Simulation summary

Crystal	Space group	Case	Theory	Remark	Result	expt.
monoclinic Ti$_5$NbN$_6$	C2/m, monoclinic	-1.5% biaxial strain in the (001) plane	PBEsol	-	distance from Nb to its farthest first-shell neighbor 2.164 Å; ε$_⊥$ (normal to the (001) plane) 0.967 %	-
trigonal Ge$_2$Al$_2$S$_5$	P$\bar{3}$m1, trigonal	-	r2SCAN	doubtful: it includes the strain energy of another functional's geometry	enthalpy of formation -0.7 eV atom⁻¹	-
trigonal TiSn$_2$SSe$_5$	P3m1, trigonal	-1.5% uniaxial strain along [11-20]	r²SCAN+D3(BJ)	-	strain energy per atom 2.072 meV atom⁻¹; uniaxial stress σ (positive in tension) -1.773 GPa	-
β-HgS	F-43m	-	LDA	-	longitudinal wave velocity of the polycrystalline aggregate 3.349 km/s; polycrystalline transverse sound velocity 1.411 km/s; Debye temperature (elastic) 163.1 K	HgS (cinnabar, P3121): longitudinal speed of sound 2.4 km/s, transverse speed of sound 1.27 km/s; HgS (phase not stated): Debye temperature 152 K (calorimetric, extrapolated to 0 K)
orthorhombic Ta$_2$O$_5$	Pmmn, orthorhombic	-	PBE	doubtful: it includes the strain energy of another functional's geometry	total-energy difference E − E_Pmm2 -44.36 meV atom⁻¹	-
AuInSn	Amm2	+1% uniaxial strain along [001]	r2SCAN	-	distance from Au to its farthest first-shell neighbor 2.908 Å; average strain perpendicular to the loading direction -0.363 %	-
monoclinic Ba$_3$ScVO$_6$	C2/c, monoclinic	-	PBE+U	-	lattice parameter along the a axis 9.644 Å; lattice constant b 10.35 Å; c-axis lattice parameter 7.043 Å; β (conventional cell) 96.50 deg	-
orthorhombic InAlPSb	Pmm2, orthorhombic	-	PBE	doubtful: it includes the strain energy of another functional's geometry	enthalpy of formation 0.2 eV atom⁻¹	-
rock-salt CuO	-	-	PBE	-	average volume per atom 10 Å3/atom	CuO (C2/c): volume 10.11 Å³/atom (diffraction)
orthorhombic Sn$_2$GeSi	Pmm2, orthorhombic	-	rSCAN	doubtful: it includes the strain energy of another functional's geometry	enthalpy of formation 0.1 eV atom⁻¹	-
monoclinic K$_2$VSi$_2$O$_7$	C2/c, monoclinic	-	PBE+U	-	lattice parameter along the a axis 9.529 Å; lattice constant b 5.338 Å; c-axis lattice parameter 12.73 Å; β (conventional cell) 105.4 deg	-
trigonal Re$_2$S$_3$Se	P3m1, trigonal	-	PBE+D3(BJ)	-	K$_0$ 50 GPa	-